Calculated properties

crystal & symmetry & system & measured & functional & remark & result \\
\hline
ZrTa$_{2}$C$_{3}$(001) surface & Immm & thickness t = 4.8 Å & - & vdW-DF-cx & - & theoretical VBM–CBM gap 0.00 eV \\
AgSbTe$_{2}$ & R$\bar{3}$m & - & - & PBE & - & electronic DOS in a window of about ±0.2 eV centered on the Fermi energy 0.232 states/eV per atom; Fermi velocity averaged over the Fermi surface 6.265 10⁵ m/s \\
cubic BAs(110) surface & - & thickness t = 13.5 Å & - & LAK & - & ionisation energy 5.35 eV \\
MgCdAsCl(11$\bar{2}$0) surface & P3m1 & thickness t = 8.8 Å & - & r²SCAN+D3(BJ) & doubtful: it includes the strain energy of another functional's geometry & γ$_{surf}$ 0.34 J/m^2 \\
Ta2VC3 & Immm & (010) surface, 4.4 Å film & - & SevenNet-0 (machine-learned potential) & - & γ$_{surf}$ 1.21 J/m^2 \\
Cs & P6$_{3}$/mmc & - & - & PBE & - & unit cell dimension a 5.562 Å; length of lattice vector c 8.809 Å \\
ordered Sn$_{0.75}$Ge$_{0.25}$ & I$\bar{4}$2d & - & - & PBEsol & - & atomic volume 24.6 Å^3/atom \\
ordered Hf$_{0.25}$Zr$_{0.5}$Ti$_{0.25}$O$_{2}$ & P$\bar{4}$2m & substitutional N impurity at the O site (N$_\text{O}$) (3-fold site), 12.5% N substitution & - & PBE & - & total magnetic moment per cell 1 μ_B; maximum local spin moment 0.509 μ_B \\
WMoSSe3 & P3m1 & neutral W vacancy, 24-atom cell & - & rev-vdW-DF2 & doubtful: the moment doesn't fit the electron count, so bands are partly filled on this k-mesh & theoretical occupied-unoccupied gap 0.000 eV \\
AlBN$_{2}$ & - & thin (11$\bar{2}$0)-oriented layer, parent-cubic {110} orientation, thickness of about 9 Å, with replacement of the outermost nitrogen by antimony & - & PBE & - & ionisation energy 4.71 eV \\
ZB InP & - & - & volume = 25.03 Å³/atom (diffraction) & PET-OMAD-S (machine-learned potential) & - & atomic volume 25.4 Å^3/atom \\
AlGa2N3 & Imm2 & neutral N vacancy (next to 1 Al and 3 Ga), 30-atom cell, from the pure elements & - & r2SCAN & - & defect formation energy 4.59 eV \\
3R-MoS2 & R3m & sheet, 1 layer & - & PBE+D3(BJ) & - & cleavage energy 0.53 J/m^2 \\
LaAgSb$_{2}$ & P4/nmm & - & - & r2SCAN & doubtful & electronic DOS in a window of about ±0.2 eV centered on the Fermi energy 0.228 states/eV per atom \\
Be2BrCl3 & Cm & - & - & r²SCAN+D3(BJ) & - & average distance from Cl to its 2 nearest neighbors 2.026 Å; average distance from Br to its 2 nearest neighbors 2.189 Å \\
MnFeTe$_{2}$(10$\bar{1}$0) surface & P$\bar{3}$m1 & thickness t = 7.2 Å & - & PBE & - & theoretical VBM–CBM gap 0.00 eV \\